crystal, symmetry, theory, remark, calculated band gap [eV], measured
NaZn₃AlS₅, Pmn2₁, HSE06, -, 3.13, -
B-V2O5, C2/c, HSE06, -, 2.64, V2O5 (Pmmn): band gap 2.23 eV
CsNdTi₂O₆, P4/mmm, PBEsol, 4f levels left out, 2.29, -
zircon-type scandium orthophosphate, -, r²SCAN, -, 5.19, "optical gap 7.5 eV (powder, exciton peak in VUV luminescence excitation spectrum)"
ordered Sr₀.₅Ca₀.₅HgO₂, R3̄m, DD-r2SCANH with spin-orbit coupling, -, 4.97, -
PbGe(BO3)2, R-3, HSE06, -, 5.44, -
Li3OBr, Cmcm, evGW0, -, 6.51, -
TlHF₂, I4/mcm, HSE06, -, 4.46, -
DyRhBi, P6̄2m, r²SCAN, 4f levels left out, 0.00, -
Cs3As2I9, P-3m1, r2SCAN+rVV10, -, 1.43, -
Cs₃BN₂, I4/mmm, HSE06, -, 2.45, -
HgSeSO₇, P2₁/c, HSE06+D3, -, 3.88, -
KYS₂, R3̄m, evGW0, -, 4.35, "KYS2 (R-3m): band gap 4.01 eV (doped, band edge in photoluminescence excitation)"
aluminium telluride (Al₂Te₃), Cc, HSE06, -, 2.09, Al2Te3 (phase not stated): band gap 2.5 eV
ThRhGe3, I4mm, r2SCAN+rVV10, -, 0.00, -
Tl₂BrF, I4/mcm, HSE06, -, 2.46, -
Mg2SnSe4, Pnma, HSE06, -, 2.37, -
PrCo₄B₄, P4₂/n, r²SCAN, 4f levels left out, 0.00, -
palmierite-type Ba₃Nb₂O₈, R3̄m, HSE06, -, 6.14, -
PrAlH6, R-3m, HSE06, 4f levels left out, 3.12, -
AuOF, R-3, HSE06, -, 3.05, -
RbLiO, Pnma, HSE06, -, 3.85, -
rhombohedral yttrium oxychloride, -, DD-r2SCANH with spin-orbit coupling, -, 7.27, -
Ra₃W₂O₉, P6₃/mmc, r²SCAN, -, 3.85, -